{"formula": "tetragonal rutile VO₂", "case": "+2% uniaxial strain along [001]", "xc": "PET-OMat-S (machine-learned potential)", "remark": "doubtful: it relaxed to a cell whose proportions differ from the given one's by over 8%", "volume [Å³/atom]": 10.4, "observed": "unstrained VO2 (P42/mnm): volume = 9.77 Å³/atom (diffraction)"}
{"formula": "trigonal InGa₃Se₃S", "sg": "P3m1", "case": "-1.6% biaxial strain in the (0001) plane", "xc": "SevenNet-l3i5+D3(BJ) (machine-learned potential)", "energy relative to the unstrained cell [meV/atom]": 4.210, "mean in-plane stress, positive in tension [GPa]": -1.710}